{"compound": "BeMgCd2Te4", "space_group": "P-42m", "method": "DFT-PBEsol", "lowest optical phonon frequency at Γ (imaginary shown as negative) [cm-1]": 35.90, "orientationally averaged electronic relative permittivity εr,∞": 7.686, "mean long-wavelength refractive index": 2.772, "birefringence (ne − no)": 0.018}
{"compound": "HfNi₂Si₂", "space_group": "No. 139", "method": "DFT-r2SCAN", "DOS near EF (about ±0.2 eV) [states/eV per atom]": 0.494, "Drude plasma energy ħω_p averaged over directions [eV]": 5.502, "intraband plasma frequency ωp (E ∥ ab) [eV]": 4.776, "ħω_p,c [eV]": 6.722, "direction-averaged ρλ [10⁻¹⁶ Ω m²]": 9.723, "resistivity–mean free path product in the basal plane [10⁻¹⁶ Ω m²]": 11.91}
{"compound": "MnFeIn₂", "space_group": "No. 225", "method": "DFT-HSE06", "remark": "without LO-TO splitting", "highest optical phonon frequency at Γ [cm-1]": 164}
{"compound": "Zn2CdHgS3Se", "space_group": "Pm", "method": "DFT-r2SCAN", "lowest optical phonon frequency at Γ (imaginary shown as negative) [cm-1]": 26.17}
{"compound": "SnAgGe", "space_group": "No. 216", "system": "at the lattice parameters of SnPtGe", "method": "DFT-PBEsol", "remark": "doubtful", "avg. Fermi velocity vF [10⁵ m/s]": 9.265}
{"compound": "CdHgSe₂", "space_group": "No. 115", "method": "DFT-r2SCAN", "remark": "doubtful: two programs disagree under PBEsol", "average lattice thermal conductivity at room temperature [W/(m K)]": 1.186, "κ_lat ⊥ c at room temperature [W/(m K)]": 1.271, "lattice thermal conductivity parallel to c (300 K) [W/(m K)]": 1.016, "lattice thermal conductivity (κxx + κyy + κzz)/3 at room temperature with one isotope per element [W/(m K)]": 1.192}
{"compound": "TiTa₂Nb₃C₃", "space_group": "No. 146", "method": "MACE-MPA-0 (machine-learned potential)", "lowest optical phonon frequency at Γ (imaginary shown as negative) [cm-1]": 126.2}
{"compound": "MgRhF₆", "space_group": "No. 148", "method": "PET-OMat-S (machine-learned potential)", "cell volume per atom [Å^3/atom]": 13}
{"compound": "CaWO₄ (calcium tungstate)", "space_group": "No. 88", "system": "shear strain of +1.12% between the [110] and [001] directions", "method": "DFT-PBEsol", "remark": "without LO-TO splitting", "highest optical phonon frequency at Γ [cm-1]": 906, "measured": "unstrained CaWO4 (I41/a): highest zone-centre phonon 911 cm⁻¹ (room-temperature Raman scattering)"}
{"compound": "MgHgO₂", "space_group": "No. 166", "system": "at 4 GPa", "method": "optB88-vdW", "cell volume per atom [Å^3/atom]": 13}
{"compound": "Ca₂La₄Sn₂ON", "space_group": "No. 139", "method": "SevenNet-l3i5 (machine-learned potential)", "ΔHf [eV per atom]": -1.3}
{"compound": "Rb₂VI₃F", "space_group": "No. 71", "system": "at the lattice parameters of K₂VI₃F", "method": "PBEsol+DMFT", "largest local d moment surviving at long times in the paramagnet [μ_B]": 2.988, "max. instantaneous d moment [μ_B]": 3.044}
{"compound": "NbZr₂SiC₄", "space_group": "No. 156", "method": "MACE-MPA-0 (machine-learned potential)", "remark": "without LO-TO splitting", "highest optical phonon frequency at Γ [cm-1]": 579}
{"compound": "LaFeO₃ (lanthanum ferrite)", "space_group": "No. 74", "method": "HISS", "remark": "doubtful", "cell volume per atom [Å^3/atom]": 12, "measured": "LaFeO3 (Pnma): volume 12.11 Å³/atom (diffraction)"}
{"compound": "ScSi₂ (scandium disilicide)", "space_group": "No. 191", "method": "DFT-HSE06", "remark": "doubtful: it includes the strain energy of another functional's geometry", "ΔHf [eV per atom]": -0.3}
{"compound": "Mn₂FeGe", "space_group": "No. 216", "method": "HSE12", "remark": "doubtful", "cell volume per atom [Å^3/atom]": 16}
{"compound": "GaAl₄N₅", "space_group": "No. 87", "system": "at 4 GPa", "method": "r2SCAN+D4", "cell volume per atom [Å^3/atom]": 8}
{"compound": "Cu₂PtIn", "space_group": "No. 139", "method": "DFT-r2SCAN", "DOS near EF (about ±0.2 eV) [states/eV per atom]": 0.327, "avg. Fermi velocity vF [10⁵ m/s]": 10.56, "Drude plasma energy ħω_p averaged over directions [eV]": 8.100, "intraband plasma frequency ωp (E ∥ ab) [eV]": 8.066, "direction-averaged ρλ [10⁻¹⁶ Ω m²]": 7.981, "resistivity–mean free path product in the basal plane [10⁻¹⁶ Ω m²]": 8.304}
{"compound": "KGeF₃", "space_group": "No. 11", "method": "MGGAC", "remark": "doubtful", "electron effective mass m* [m0]": 1.37}
{"compound": "Ga₅Sb₃Te₃", "space_group": "No. 25", "method": "PET-OMat-S (machine-learned potential)", "ΔHf [eV per atom]": -0.2}
{"compound": "CaPbHf2O6", "space_group": "Imm2", "method": "B1WC", "calculated electronic band gap [eV]": 4.5}
{"compound": "Mg2Zn2STe3", "space_group": "Cm", "method": "MACE-MPA-0 (machine-learned potential)", "cell volume per atom [Å^3/atom]": 29}
{"compound": "V₄FeW₃", "space_group": "No. 229", "system": "shear strain of +3.6% between the [110] and [001] directions", "method": "DFT-PBEsol", "remark": "without LO-TO splitting", "highest optical phonon frequency at Γ [cm-1]": 329}
{"compound": "Nb2V3Al", "space_group": "R-3m", "method": "DFT (LDA)", "remark": "doubtful: it includes the strain energy of another functional's geometry", "ΔHf [eV per atom]": -0.1}